DFT results

With DFT-r2SCAN, we obtain for LaTi2Si4 [I4/mmm] a volume of 17.2 Å³/atom.
Calculations on Co5Al3 [Im-3m, no. 229] with DFT-r2SCAN yield a density of 6.827 g/cm³, a mean distance to the nearest neighbour of 2.457 Å, a lattice constant a of 5.675 Å and a mean distance from the Co site to its 8 nearest neighbours of 2.457 Å.
Calculations on MgO [P3m1, no. 156] ([1-100]–[11-20] shear strain: +1.2%) with DFT-PBEsol yield a static dielectric constant of 6.0. In experiments on unstrained MgO (phase not stated), the static permittivity is 10 (77 K, at 10 GHz).
With DFT-PBEsol, we obtain for AuAg3 [I4/mmm, no. 139] a density of states within about 0.2 eV of the Fermi level of 0.267 states/eV per atom, a mean Fermi velocity of 12.88 10⁵ m/s, a Drude plasma energy (mean over directions) of 8.409 eV, a Drude plasma energy (in the basal plane) of 8.335 eV, a Drude plasma energy (along c) of 8.556 eV and a resistivity times mean free path, ρλ (mean over directions) of 9.230 10⁻¹⁶ Ω m².
With DFT-HSE06, we obtain for Rb2PtC2 [P-3m1, no. 164] a density of 4.850 g/cm³, a mean distance to the nearest neighbour of 2.174 Å, a lattice constant a of 5.435 Å, a lattice constant c of 5.220 Å and a mean distance from the Rb site to its 9 nearest neighbours of 3.418 Å. As measured, it has a = 5.369, c = 5.224 Å (diffraction).
With DFT (LDA), we obtain for CuGePS [R3m, no. 160] ([1-100]–[11-20] shear strain: +3.38%) a density of states within about 0.2 eV of the Fermi level of 0.088 states/eV per atom.
Calculations on GaNbO4 [Cmcm] with DFT-r2SCAN yield a hole mass (harmonic mean over directions) of 1.334 m_e.
With DFT-PBEsol, we obtain for MnCo5 [P-62m] (remark: doubtful) a bulk modulus of 219 GPa.